First-principles data

ZnBr2 (space group I-42d)
functional: HSE
volume: 32 Å³ per atom
experiment: ZnBr2 (I41/acd): volume 29.42 Å³/atom (diffraction)

Hf3ZrPt4Pd8 (space group I4/mmm)
functional: GGA-PBEsol
volume: 16 Å³ per atom

Mo1 Ta4 (space group R-3m)
functional: MS0
volume: 17 Å³ per atom

ordered Zr1.5Ti1.5Sn (space group Pm)
functional: GGA-PBEsol
volume: 20 Å³ per atom

Ir1 Rh1 Sn1 Zn1 (space group F-43m)
functional: GGA-PBEsol
volume: 15 Å³ per atom

Al2 S3 (space group I4_1md)
functional: r²SCAN
volume: 24 Å³ per atom

Ge2 Pb1 Rb2 Se4 (space group C2/m)
functional: r²SCAN
volume: 30 Å³ per atom

Ir2 Nb3 Ta4 W1 (space group Amm2)
functional: MACE-MPA-0 (machine-learned potential)
volume: 17 Å³ per atom

Au1 Hf4 N2 Zn1 (space group P-6m2)
functional: GGA-PBEsol
volume: 15 Å³ per atom

simple cubic Po
functional: WC
volume: 36 Å³ per atom
experiment: volume 37.43 Å³/atom (283 K, diffraction)

Be1 Hg3 Te5 Zn1 (space group P1)
functional: r²SCAN
volume: 31 Å³ per atom

MnCo4Ga5 (space group P4/mmm)
functional: GGA-PBEsol
volume: 12 Å³ per atom

wolframite-type MgMoO4
functional: r²SCAN
volume: 11 Å³ per atom
experiment: MgMoO4 (C2/m): volume 13.23 Å³/atom (293 K, diffraction)

In1 La1 Mg1 Zn2 (space group F222)
functional: r²SCAN
volume: 23 Å³ per atom

Cu1 Ni2 Sn4 (space group R-3m)
functional: r²SCAN
volume: 19 Å³ per atom

Rh4 Sc3 Te4 Y1 (space group P-43m)
functional: r²SCAN
volume: 21 Å³ per atom

BaSiF6 (space group R-3m)
functional: PET-MAD-S 1.6 (machine-learned potential)
volume: 13 Å³ per atom
experiment: volume 13.08 Å³/atom (diffraction)

Co1 Mo4 Nb5 (space group P4/mmm)
functional: r²SCAN
volume: 16 Å³ per atom

RuCoNi (space group I4mm)
functional: MACE-MPA-0 (machine-learned potential)
volume: 12 Å³ per atom

BaYCo4P4 (space group P4/mmm)
functional: GGA-PBEsol
volume: 15 Å³ per atom

2H-SnS2
functional: PET-OMat-S+D3(BJ) (machine-learned potential)
volume: 23 Å³ per atom

Al5 Ru1 Ta1 Ti1 (space group P4/mmm)
functional: optB88-vdW
volume: 16 Å³ per atom

F6 Na1 Ru1 (space group C2)
functional: SevenNet-0 (machine-learned potential)
volume: 16 Å³ per atom

F6 Ni2 Sr1 (space group C2/m)
functional: r²SCAN
volume: 14 Å³ per atom

Bi2 Ga3 Sb1 Se6 Te3 (space group P31m)
functional: r2SCAN+D3(BJ)
volume: 27 Å³ per atom

CrRuIrGa (space group F-43m)
functional: GGA-PBEsol
remark: not the ground state
volume: 13 Å³ per atom

Ag1 Ga3 Ti4 (space group P4/mmm)
functional: GGA-PBEsol
volume: 15 Å³ per atom

Cd4 Rh1 Y1 (space group F-43m)
functional: DFT-LDA
volume: 19 Å³ per atom

Bi2Sb4SeTe8 (space group Cm)
functional: PET-OMat-S+D3(BJ) (machine-learned potential)
volume: 32 Å³ per atom

Pd1 Sn1 Sr1 (space group P-62m)
functional: PET-OMAD-S (machine-learned potential)
volume: 24 Å³ per atom

Ti3CoPd2 (space group P4/mmm)
functional: EAM (force field)
volume: 16 Å³ per atom

Sn (space group P4_32_12)
functional: r²SCAN
volume: 31 Å³ per atom
experiment: Sn (I41/amd): volume 27.05 Å³/atom (diffraction)